Calculated properties

| Compound | Space group | Case | Method | Remark | Result | experimental value |
|---|---|---|---|---|---|---|
| WHfO₅ | Pmn2₁ | - | PBE | doubtful: it includes the strain energy of another functional's geometry | formation energy from the elements -2.59 eV/atom | - |
| TiPbLa₂O₆ | R3̄ | - | LDA | doubtful | CBM effective mass 2.71 m_0 | - |
| SnTaBa₂O₆ | P4/mmm | biaxial ε_∥ = +1.5%, (001) plane | SevenNet-0 (machine-learned potential) | - | V/N 15.0 Å^3/atom | - |
| AlB2-type MgB2 | P6/mmm | - | MS2 | - | mean density of states in a window of roughly ±0.2 eV centred on E_F 0.219 states/eV per atom; average electron speed at the Fermi level 8.272 10⁵ m/s | - |
| KTcO4 | I41/a | at 3 GPa | r2SCAN | - | CBM effective mass 2.59 m_0 | - |
| Zr₂Si₃C₃Sn₂ | P3m1 | pressure: 4 GPa | PBEsol | - | V/N 15.7 Å^3/atom | - |
| ordered W₀.₅Mo₀.₅Te₂ | - | two-dimensional crystal, +1.6% in-plane biaxial strain | Stillinger-Weber (force field) | - | min. optical phonon freq. at Γ (imag. as negative) 87.40 cm^-1 | - |
| ordered CdS₀.₅Se₀.₅ | R3m | biaxial ε_∥ = +1.5%, (0001) plane | vdW-DF | - | V/N 30.3 Å^3/atom | - |
| GdFe12B6 | R-3m | - | PBE+U | - | formation energy from the elements -0.29 eV/atom | - |
| SrNbO2Se | P4/mmm | - | LDA | - | elastic stiffness constant C33 220.2 GPa; elastic stiffness constant C44 20.58 GPa; Poisson's ratio (Voigt–Reuss–Hill average) 0.307 | - |
| InVCSn | P3m1 | pressure: 2 GPa | PBE | - | mean density of states in a window of roughly ±0.2 eV centred on E_F 0.602 states/eV per atom; spin polarization near the Fermi level 27.11 %; largest on-site spin moment 0.250 μ_B | - |
| ordered Hg₀.₅Zn₀.₅S | P3m1 | biaxial ε_∥ = -1.6%, (0001) plane | PBE0@PBE | - | calculated minimum direct band gap 1.879 eV | - |
| B1 magnesium selenide | - | - | GW (G0W0 from PBE) | - | calculated bandgap energy 2.97 eV | MgSe (zinc blende, F-43m): band gap 4.05 eV (300 K) |
| VWGe2Si2 | Amm2 | - | PBEsol | - | mean density of states in a window of roughly ±0.2 eV centred on E_F 0.344 states/eV per atom | - |
| InTe₃ | R3m | - | PBEsol | - | V/N 29.3 Å^3/atom | - |
| Ga6AlP3As4 | R3m | +3% uniaxial strain along [11-20] | PBEsol | - | V/N 21.9 Å^3/atom | - |
| GaInSeTe | P6̄m2 | - | PBE+D3(BJ) | - | min. optical phonon freq. at Γ (imag. as negative) 18.17 cm^-1 | - |
| Sn₂GeSiN₄ | Cm | - | HSE06@PBE | - | calculated bandgap energy 1.18 eV | - |
| Mg6PAs3 | R-3m | - | r2SCAN | - | V/N 22.9 Å^3/atom | - |
| In3P2As | P3m1 | - | PET-OMat-S (machine-learned potential) | - | bulk modulus 54 GPa | - |
| KSbO₂ | C2/c | - | PBE | - | CBM effective mass 0.67 m_0 | - |
| L10 CuAu | - | pressure: 4.5 GPa | PET-OMat-S (machine-learned potential) | - | V/N 14.4 Å^3/atom | CuAu (P4/mmm) at ambient pressure: volume 14.39 Å³/atom (diffraction) |
| PtHfSSe₃ | - | two-dimensional crystal | HSE06@PBE | - | calculated minimum direct band gap 1.750 eV | - |
| Fe₃Zr₂Ge | P6₃/mmc | under biaxial strain of -3.6% in the (0001) plane, other dimensions fixed | LDA | - | magnetization M 0.54 μB/atom | - |